When TaMnIr2 [P4/mmm, #123] (up-up-down magnetic order) is calculated with DFT-PBEsol, the max. atomic spin moment ms is 1.884 μB, the mean density of states in a window of roughly ±0.4 eV centred on EF is 0.818 states/eV per atom and the electron spin polarization in an energy window around EF is -10.13 %. We ran DFT-PBEsol on BaMoPO6 [P312, #149] and found that its max. atomic spin moment ms is 0.482 μB. When MnAl2TiO6 [R3] (-0.5% biaxial strain in the (0001) plane) is calculated with DFT-HSE06 (remark: not the ground state), the max. atomic spin moment ms is 4.301 μB, the strain energy is 0.758 meV atom⁻¹ and the average in-plane stress (σxx + σyy)/2 (tensile > 0) is -2.582 GPa. When C10H2CuF12O4 [P-1, #2] (under an applied pressure of 1 GPa) is calculated with DFT (LDA), the max. atomic spin moment ms is 0.533 μB. We ran DFT-HSE06 on RbFeGaF6 [P312, #149] (under +1.2% shear between [0001] and [1-100]) and found that its max. atomic spin moment ms is 3.635 μB and its τ_shear is 0.139 GPa. As measured, Pb2FeTaO6 (alloy, R3m) has an ordered moment of 3.08 μB (for Fe, 10 K, neutron powder diffraction). When Pb2FeTaO6 (lead iron tantalate) [Pmm2, #25] is calculated with DFT-r2SCAN (remark: not the ground state), the max. atomic spin moment ms is 4.123 μB. When Hf2TiO5 [Cmc21, #36] is calculated with DFT-r2SCAN, the max. atomic spin moment ms is 1.325 μB. We ran DFT-PBEsol on RuCuC5N6O [I4mm, #107] and found that its max. atomic spin moment ms is 0.629 μB, its median optical transition energy is 6.459 eV and its harmonic average of the effective mass of holes over crystal directions is 1.901 mₑ. When Rb2BaIrO4 [P-4m2, #115] is calculated with DFT-r2SCAN, the max. atomic spin moment ms is 1.675 μB. When AgCo4 [I4/m, #87] is calculated with DFT-PBEsol, the max. atomic spin moment ms is 1.643 μB. We ran rVV10+U on LaMnSbO6 [P312, #149] (-1% biaxial strain parallel to (0001)) and found that its max. atomic spin moment ms is 2.895 μB, its strain energy is 2.228 meV atom⁻¹ and its average in-plane stress (σxx + σyy)/2 (tensile > 0) is -2.619 GPa. When Ba2MnO3 [P-3m1, #164] (under an applied pressure of 16 GPa) is calculated with DFT-r2SCAN, the max. atomic spin moment ms is 4.478 μB. When RhCo3Ni2Ga6 [I4/mmm, #139] (-3% biaxial strain parallel to (110)) is calculated with DFT-PBEsol, the max. atomic spin moment ms is 0.000 μB, the strain energy is 1.864 meV atom⁻¹ and the average in-plane stress (σxx + σyy)/2 (tensile > 0) is -0.052 GPa. When TiHf2TaO8 [C222, #21] is calculated with HSEsol (remark: not the ground state), the max. atomic spin moment ms is 0.755 μB. When Fr2CuCl5 [P4/mmm, #123] is calculated with r2SCAN+SOC, the max. atomic spin moment ms is 0.530 μB and the maximum magnitude of the site-projected orbital moment is 0.038 μB. We ran HSEsol on Bi2RuAlO6 [R-3, #148] (+0.5% biaxial strain parallel to (0001)) and found that its max. atomic spin moment ms is 0.765 μB. When ZnNiO2 [Pmmm, #47] is calculated with DFT-HSE06, the max. atomic spin moment ms is 1.707 μB. We ran BEEF-vdW on KCoGaF6 [P312, #149] and found that its max. atomic spin moment ms is 2.701 μB. When RbTiBr3 [P63/mmc] (-1.6% biaxial strain in the (11-20) plane) is calculated with DFT-r2SCAN (remark: doubtful: the k-mesh, or the interpolation on it, may be too coarse), the max. atomic spin moment ms is 1.094 μB. When SrMnF6 [P312] is calculated with SCAN, the max. atomic spin moment ms is 2.704 μB. We ran DFT-r2SCAN on CsKRhF6 [P3m1, #156] (under +4.5% shear between [0001] and [1-100]) and found that its max. atomic spin moment ms is 0.749 μB, its strain energy is 1.189 meV atom⁻¹ and its τ_shear is 0.487 GPa.